Computed values

Calculations on manganese(II) telluride (No. 194) (uniaxial strain ε = +2% along [11-20]) with TPSS (remark: not the ground state) yield a net moment of 2.0 μB per atom.
With r2SCAN+rVV10, we obtain for Pt6GeSi2 (No. 157) ((0001)-plane biaxial strain: +1.5%) a volume of 15 Å³ per atom.
With PBEsol+D3(BJ), we obtain for Zn2SSe (No. 115) an energy relative to the R3m order of -2.985 meV/atom.
Calculations on tetragonal PTO (No. 99) (uniaxial strain ε = -2.25% along [001]) with SevenNet-0 (machine-learned potential) yield a volume of 14 Å³ per atom. As measured, unstrained PbTiO3 (P4mm) has a volume of 12.62 Å³/atom (298 K, diffraction).
Calculations on MnTiO2Br2 (No. 25) ((001)-plane biaxial strain: -1%) with vdW-DF yield a largest spin moment on one atom of 4.460 μB.
Calculations on TiNbAl2 (No. 225) with r2SCAN+rVV10 yield a volume of 16 Å³ per atom.
With DFT (PBEsol), we obtain for Ti2CO (R-3m) a lattice constant a of 3.006 Å, a lattice constant c of 15.02 Å, a density of 5.247 g/cm³, a mean distance to the nearest neighbour of 2.111 Å, a shortest distance from C to its first shell of neighbours of 2.080 Å and a longest distance from C to its first shell of neighbours of 2.080 Å.
Calculations on BaMg4Si3 (No. 123) with DFT (PBEsol) yield an energy of formation of -0.3 eV per atom.
Calculations on Hf3TiCN3 (No. 99) ((110)-plane biaxial strain: +1%) with MACE-MPA-0 (machine-learned potential) yield a volume of 12 Å³ per atom.
With DFT (PBE), we obtain for MgCdZn2O4 (No. 25) (remark: doubtful) a hole mass (harmonic mean over directions) of 0.501 m_e.
Calculations on TiVSn2S8 (No. 12) with DFT (r2SCAN) yield a density of states within about 0.4 eV of the Fermi level of 0.317 states/eV per atom, a spin polarisation near the Fermi level of 63.90 % and a largest spin moment on one atom of 1.095 μB.
With DFT (r2SCAN), we obtain for zinc-blende SnGe a volume of 29 Å³ per atom.